Simulation summary

AlLiCs2Cl6 in Fm-3m, under 1 GPa pressure by DFT-PBEsol -> computed VBM–CBM gap 4.01 eV
hexagonal WC in P-6m2, under biaxial strain of -3% in the (11-20) plane by DFT-r2SCAN -> computed VBM–CBM gap 0.00 eV; vs observed: unstrained WC (P-6m2): band gap 0 eV (a metal, no gap)
tetragonal SrC2 in I4/mmm, -3% biaxial strain in the (001) plane by DFT-HSE06 -> computed VBM–CBM gap 2.74 eV
Hf2SiC in P63/mmc, in the Hf2SiN lattice by BEEF-vdW -> computed VBM–CBM gap 0.00 eV
BaAs2O4 in R-3m by rVV10 -> computed VBM–CBM gap 2.23 eV
AlGa2InP4 in P-42m, under biaxial strain of +1% in the (001) plane by DFT-r2SCAN -> computed VBM–CBM gap 1.64 eV
Al2Pd3 in I4/mmm by SCAN+rVV10 -> computed VBM–CBM gap 0.00 eV
TaZr3C2N2 in P-6m2 by DFT (LDA) -> computed VBM–CBM gap 0.00 eV
rutile SnO2 in P42/mnm by DFT-HSE06 -> computed VBM–CBM gap 2.90 eV; vs observed: band gap 3.6 eV (300 K, optical)
Si13C in I-4m2, on the lattice of Ge13C by DFT-HSE06 -> computed VBM–CBM gap 0.61 eV
HfRb2Cl6 in R-3 by DD-r²SCANH -> computed VBM–CBM gap 7.37 eV
Zn2CaTeO6 in R3 by DFT (LDA) -> computed VBM–CBM gap 2.01 eV
LaN in P63/mmc by DFT-HSE06 -> computed VBM–CBM gap 0.58 eV
Sn2CaSb in P4/mmm, -4.5% (001) biaxial strain, out-of-plane dimension fixed by DFT-r2SCAN -> computed VBM–CBM gap 0.00 eV
IrCsSe2 in R3m by revPBE0 -> computed VBM–CBM gap 2.77 eV
HgCaO2 in R-3m, uniaxial [11-20] strain of +3% by MVS -> computed VBM–CBM gap 2.74 eV
Mg2CdHgSe4 in Pm, +1.5% biaxial strain in the (100) plane by DFT-r2SCAN -> computed VBM–CBM gap 1.25 eV
InLaN in P4/nmm by DFT-HSE06 -> computed VBM–CBM gap 0.00 eV
Cr2Ru in Fd-3m by DFT-HSE06 -> computed VBM–CBM gap 0.00 eV
AlNiCo2 in P4/mmm, uniaxial [110] strain of -3% by DFT-PBEsol -> computed VBM–CBM gap 0.00 eV
Cs2SeSO5 in P1 by evGW0@r²SCAN -> computed VBM–CBM gap 7.07 eV
IrAl5 in Pmmm, +2.4% biaxial strain in the (010) plane, other dimensions held by DFT-HSE06 -> computed VBM–CBM gap 0.00 eV
Cd3ZnIr2Sr2 in Pm by DFT-r2SCAN -> computed VBM–CBM gap 0.00 eV
Sc3Tl2InTe6 in C2/m by DFT (LDA) -> computed VBM–CBM gap 0.00 eV
Al2SrSe4 in P4/nbm by mTASK -> computed VBM–CBM gap 4.71 eV
SnAuNi in I4/mmm, +1.5% strain along the [100] axis, no transverse cell relaxation by DFT (LDA) -> computed VBM–CBM gap 0.00 eV
scheelite WCaO4 by OFR2 -> computed VBM–CBM gap 4.03 eV
TaYAs in I4/mmm, under biaxial strain of +1.5% in the (001) plane by r²SCAN+SOC -> computed VBM–CBM gap 0.00 eV
wurtzite GaN in P63mc by DFT-HSE06 -> computed VBM–CBM gap 3.19 eV; vs observed: band gap 3.42 eV (wurtzite, 300 K)
Mo2NbSe2Te4 in P3m1, under biaxial strain of -4.5% in the (0001) plane by HISS+SOC -> computed VBM–CBM gap 0.00 eV
SnCuZr in P63mc, under biaxial strain of +1.5% in the (0001) plane by DFT-HSE06 -> computed VBM–CBM gap 0.00 eV
ZnPtZr in Cmcm by vdW-DF2 -> computed VBM–CBM gap 0.00 eV